Formula, Space group, Case, lab value, Functional, Mean atomic volume [Å3/atom]
Ru5Ir, P-6m2, +2.4% uniaxial strain along [1-100], -, GGA-PBEsol, 13.6
I6Li2PbSn, #123, -, -, PET-MAD-S 1.6 (machine-learned potential), 48.8
ordered Ga0.8In0.2As, #160, -, -, PBE+D3(BJ), 24.6
ordered Ga0.25Al0.75N, #6, Pm order with 38% unlike pairs, -, PET-MAD-S 1.6 (machine-learned potential), 10.7
cubic O3SrTi, -, +3% uniaxial strain along [111], unstrained O3SrTi (Pm-3m): volume = 11.91 Å³/atom (diffraction), SevenNet-l3i5 (machine-learned potential), 12.5
AlCoZn, #216, -, -, GGA-PBE, 14.8
Br4CuIn, #12, at 2 GPa, -, PBE+D3(BJ), 24.8
infinite-layer CaFeO2, #123, -, volume = 12.69 Å³/atom (diffraction), GGA-PBE, 11.9
AgAlPt3O8, R3m, -, -, MACE-MPA-0+D3(BJ) (machine-learned potential), 11.8
Fe2Ga3Al3, P2/m, +1.5% biaxial strain in the (001) plane, -, PET-OMat-S (machine-learned potential), 16.2
Pb4S4SnTe, #160, -, -, LDA, 25.6
P4Si3, #176, at 1 GPa, -, PET-OMat-S (machine-learned potential), 21.5
rock-salt CTi, -, at 8 GPa, CTi (Fm-3m) at ambient pressure: volume = 10.13 Å³/atom (diffraction), PET-OMat-S (machine-learned potential), 9.9
Al2O6SrZr, #44, -, -, rigid-ion Morse (force field), 10.5
Ge2SiC, P-4m2, -2% biaxial strain in the (001) plane, -, revPBE+D3(BJ), 15.7
S8Sn2TiZr, #10, -, -, PBE+D3(BJ), 21.4